Calculated properties

| compound | symmetry | system | experimental value | method | volume [Å³/atom] |
|---|---|---|---|---|---|
| A15 trichromium silicide | - | biaxially strained by +1% in the (001) plane | unstrained Cr3Si (Pm-3n): volume = 11.81 Å³/atom (diffraction) | r²SCAN-L | 11.4 |
| rhombohedral FeRu<sub>2</sub>LaO<sub>6</sub> | R3 | biaxially strained by +2.4% in the (0001) plane | - | SevenNet-l3i5 (machine-learned potential) | 12.1 |
| tetragonal Sn<sub>2</sub>Pd<sub>9</sub>Hf | P4/mmm | - | - | GGA-PBEsol | 15.6 |
| rhombohedral zinc telluride (ZnTe) | R3m | - | ZnTe (F-43m): volume = 28.08 Å³/atom (diffraction) | HSE06 hybrid DFT | 29.0 |
| rhombohedral Sn<sub>2</sub>Cd<sub>2</sub>MgSe<sub>5</sub> | R3m | R3m configuration, 30% heteroatomic pairs | - | PET-OMAD-S (machine-learned potential) | 23.5 |
| trigonal Al<sub>2</sub>NiCo<sub>2</sub>Ru | P3m1 | pressurized to 7.5 GPa | - | HSE06 hybrid DFT | 11.8 |
| tetragonal NiCaO<sub>2</sub> | P4/mmm | pressurized to 12 GPa | - | SevenNet-0 (machine-learned potential) | 11.0 |
| tetragonal Al<sub>3</sub>Co<sub>4</sub>Ta | P4/mmm | - | - | HSE06 hybrid DFT | 11.7 |
| tetragonal Bi<sub>2</sub>AuAgSr<sub>2</sub> | P-4m2 | +2% axial strain in the [100] direction | - | HSE06 hybrid DFT | 30.7 |
| CCl3F3Si | C2/m | at 1 GPa | CCl3F3Si (C2/m) at ambient pressure: volume = 21.24 Å³/atom (diffraction) | r²SCAN+D3(BJ) | 18.9 |
| tetragonal Mo<sub>2</sub>Sr<sub>2</sub>NO<sub>5</sub> | P4/mmm | - | - | HSE06 hybrid DFT | 12.3 |
| CdNiOS | P4/nmm | - | - | BLYP | 17.2 |
| trigonal Al<sub>3</sub>AgTi | P3m1 | - | - | OFR2 | 17.8 |
| orthorhombic PdZrSi | Pnma | pressurized to 2 GPa | - | r2SCAN meta-GGA | 16.2 |
| monoclinic In<sub>2</sub>Au<sub>3</sub>Pd<sub>2</sub> | C2/m | - | - | GGA-PBEsol | 17.2 |
| tetragonal ordered AlP<sub>0.4</sub>As<sub>0.6</sub> | I-4m2 | - | - | PET-MAD-S 1.6 (machine-learned potential) | 21.9 |
| tetragonal Pt<sub>5</sub>Fe | P4/mmm | - | - | TM | 14.6 |
| rhombohedral HfSc<sub>2</sub>MgO<sub>6</sub> | R-3 | - | - | r2SCAN meta-GGA | 12.0 |
| trigonal Al<sub>2</sub>NbMo<sub>3</sub>N<sub>2</sub> | P3m1 | - | - | r2SCAN meta-GGA | 13.1 |
| orthorhombic molybdenum diphosphide (MoP<sub>2</sub>) | Cmc2<sub>1</sub> | pressurized to 6 GPa | - | GGA-PBEsol | 13.9 |
| Y3Sc3Al2N8 | R3m | +1.5% uniaxial strain along [1-100] | - | HISS | 11.7 |
| Ba3Ti2O7 | Imm2 | -1% biaxial strain in the (010) plane | - | SG4 | 13.8 |
| rhombohedral Cu<sub>3</sub>NiCo<sub>4</sub> | R-3m | - | - | PET-OMat-S (machine-learned potential) | 11.2 |
| Co5CuAl4 | P4/mmm | at 10 GPa | - | rVV10 | 11.1 |